Computed values

r2SCAN+rVV10//rev-vdW-DF2 run on CuAl2(1 1 1) (No. 140), outer planes as cut: Al/Al2/Al/Cu2 at depths of 0.0/0.6/1.2/1.4 Å, axes: 6.0 × 6.0 × 4.9 Å (remark: not checked against measurements; in this method the crystal is unstable against its neighbouring phases) finished: surface energy (at mid-range chemical potentials) = 1.45 J/m²
LDA on r2SCAN+rVV10 geometries run on slab model of the orthorhombic Pca21 ZrO2 (111) surface (free-standing, 5 cation layers), polar axis c, with 1 × (Cl⁻ added on the positive face and H⁺ added on the negative face) per 46 Å² cell (remark: not checked against measurements) finished: surface energy (mean of both faces, relative to the crystal and free HCl at 0 K) = 1.04 J/m², energy relative to the bulk monoclinic (P21/c) phase and free HCl at 0 K = 337.0 meV per cation, energy of the crystal that it was cut from relative to the bulk monoclinic (P21/c) phase = 40.1 meV per cation, energy change from the bare film (per pair of charges put on the faces, taking up HCl, negative if favorable) = -2.824 eV
rev-vdW-DF2 run on NiSi2(1 1 1) (No. 225), outer planes as cut: Si/Si/Ni/Si at depths of 0.0/1.6/2.4/3.1 Å (remark: not checked against measurements; in this method the crystal is unstable against its neighbouring phases) finished: surface energy (at mid-range chemical potentials) = 1.51 J/m², surface energy (Si-poor limit) = 1.50 J/m², surface energy (Si-rich limit) = 1.51 J/m²
PBEsol on r2SCAN+rVV10 geometries run on a free-standing (0001) film of 6 cation layers cut from wurtzite (P63mc) AlN, 2×2 cell, with 3 × (F⁻ added on the positive face and H⁺ added on the negative face) per 33 Å² cell (remark: not checked against measurements) finished: surface energy (mean of both faces, relative to the crystal and free HF at 0 K) = -0.03 J/m², energy relative to the bulk wurtzite (P63mc) phase and free HF at 0 K = -4.7 meV per cation, energy change from the bare film (per pair of charges put on the faces, taking up HF, negative if favorable) = -5.046 eV
one-shot HSE06 on r2SCAN+rVV10 orbitals and geometries run on free-standing wurtzite (P6_3mc) GaN(0001) slab with 10 cation layers, 2×2 cell, with 3 × (F⁻ added on the positive face and H⁺ added on the negative face) per 35 Å² cell (remark: not checked against measurements) finished: surface energy (mean of both faces, relative to the crystal and free HF at 0 K) = 0.17 J/m², energy relative to the bulk wurtzite (P63mc) phase and free HF at 0 K = 18.9 meV per cation
r2SCAN on r2SCAN+rVV10 geometries run on a free-standing (110) film of 8 cation layers cut from polar orthorhombic (Pca21) HfO2, polar axis c, with 3 × (O replaced by 2 F) on each face per 36 Å² cell (remark: not checked against measurements; it may have no barrier to the lower form; only metastable) finished: surface energy (mean of both faces, relative to the crystal and free HF and H2O at 0 K) = -1.04 J/m², energy relative to the bulk monoclinic (P21/c) phase and free HF and H2O at 0 K = -234.8 meV per cation, energy change from the bare film (per O replaced by 2 F, taking up HF and giving off H2O, negative if favorable) = -2.174 eV, magnitude of the difference between its faces' vacuum levels = 0.00 eV
one-shot HSE06 on r2SCAN+rVV10 orbitals and geometries run on free-standing wurtzite (P6_3mc) ZnO(10-10) slab with 6 cation layers, 2×1 cell, with 3 HF taken up on each face per 34 Å² cell (remark: not checked against measurements) finished: surface energy (mean of both faces, relative to the crystal and free HF at 0 K) = -0.71 J/m², energy relative to the bulk wurtzite (P63mc) phase and free HF at 0 K = -123.5 meV per cation, energy change from the bare film (per HF taken up, negative if favorable) = -1.199 eV
r2SCAN on r2SCAN+rVV10 geometries run on a free-standing (100) film of 6 cation layers cut from rutile (P42/mnm) TiO2, 2×2 cell, with 3 NH3 taken up on each face per 54 Å² cell (remark: not checked against measurements) finished: surface energy (mean of both faces, relative to the crystal and free NH3 at 0 K) = 0.05 J/m², energy change from the bare film (per NH3 taken up, negative if favorable) = -0.979 eV
RPBE//rev-vdW-DF2 run on TiSi2(1 1 0) (No. 70), outer planes as cut: Si2/Ti2/Si2/Si2 at depths of 0.0/0.7/1.4/2.1 Å, axes: 4.8 × 8.3 × 8.5 Å (remark: not checked against measurements) finished: surface energy = 2.03 J/m²
optB88-vdW//rev-vdW-DF2 run on Pt2Si(3 0 1) (No. 139), outer planes as cut: Pt/Si/Pt/Pt at depths of 0.0/0.3/0.6/1.3 Å, axes: 4.0 × 4.0 × 6.0 Å (remark: not checked against measurements) finished: surface energy = 1.60 J/m²
one-shot HSE06 on r2SCAN+rVV10 orbitals and geometries run on isolated MgO(110) slab of 10 cation planes built from the B1 (Fm-3m) phase, 2×2 cell, with 2 NH3 taken up on each face per 50 Å² cell (remark: not checked against measurements) finished: surface energy (mean of both faces, relative to the crystal and free NH3 at 0 K) = 1.26 J/m², energy relative to the bulk rock salt (Fm-3m) phase and free NH3 at 0 K = 195.2 meV per cation, energy change from the bare film (per NH3 taken up, negative if favorable) = -1.778 eV
PBEsol on r2SCAN+rVV10 geometries run on a free-standing (01-12) film of 8 cation layers cut from α (corundum, R-3c) Al2O3, indexed on a 4.8 × 4.8 × 13.0 Å cell, with 1 NH3 taken up on each face per 24 Å² cell (remark: not checked against measurements) finished: surface energy (mean of both faces, relative to the crystal and free NH3 at 0 K) = 0.86 J/m², energy relative to the bulk α (corundum, R-3c) phase and free NH3 at 0 K = 163.0 meV per cation, energy change from the bare film (per NH3 taken up, negative if favorable) = -1.478 eV
LDA on r2SCAN+rVV10 geometries run on unsupported (010) nanosheet comprising 6 cationic layers of m-Hf0.5Zr0.5O2 (P21/c), Hf and Zr in alternate planes, with 1 × (O added as a peroxide) on each face per 27 Å² cell (remark: not checked against measurements) finished: surface energy (mean of both faces, relative to the crystal and free O2 at 0 K) = 1.34 J/m², energy relative to the bulk monoclinic (P21/c) phase and free O2 at 0 K = 369.9 meV per cation, energy change from the bare film (per O added as a peroxide, taking up O2, negative if favorable) = -0.512 eV, magnitude of the difference between its faces' vacuum levels = 0.01 eV
optB88-vdW//rev-vdW-DF2 run on NiSi (Pnma), (001) surface, outer planes as cut: Ni/Ni/Si/Si at depths of 0.0/0.7/1.3/2.2 Å, axes: 5.2 × 3.4 × 5.6 Å (remark: not checked against measurements) finished: surface energy (at mid-range chemical potentials) = 2.67 J/m²
rev-vdW-DF2 run on PtAl2(3 3 1) (No. 225), outer planes as cut: Pt/Al/Al/Pt at depths of 0.0/0.3/1.0/1.4 Å (remark: not checked against measurements) finished: surface energy (at mid-range chemical potentials) = 1.83 J/m², surface energy (Al-poor limit) = 1.76 J/m², surface energy (Al-rich limit) = 1.91 J/m²
optB88-vdW//rev-vdW-DF2 run on PtSi(1 0 2) (No. 62), outer planes as cut: Pt/Pt/Si/Pt at depths of 0.0/0.6/1.2/1.3 Å, axes: 5.7 × 3.6 × 6.0 Å (remark: not checked against measurements) finished: surface energy (at mid-range chemical potentials) = 1.49 J/m²
PBEsol run on Cu (No. 225), (3 3 -1) free surface, unreconstructed, vicinal to (110) (remark: not checked against measurements) finished: surface energy = 1.85 J/m²
one-shot HSE06 on r2SCAN+rVV10 orbitals and geometries run on a free-standing (101) film of 4 cation layers cut from rutile (P42/mnm) GeO2, bare (remark: not checked against measurements) finished: surface energy (mean of both faces) = 1.60 J/m², energy relative to the bulk rutile (P42/mnm) phase = 579.3 meV per cation
rev-vdW-DF2 run on Mo3Si(1 1 0) (No. 223), outer planes as cut: Mo2/Mo2/Si2/Mo2 at depths of 0.0/0.9/1.7/2.6 Å (remark: not checked against measurements) finished: surface energy (at mid-range chemical potentials) = 3.54 J/m², surface energy (Si-poor limit) = 3.50 J/m², surface energy (Si-rich limit) = 3.57 J/m²
r2SCAN+rVV10//rev-vdW-DF2 run on Mo(1 1 0) (No. 229) (remark: not checked against measurements) finished: surface energy = 3.34 J/m² [expt.: Mo (Im-3m): mean surface energy = 3 J/m²]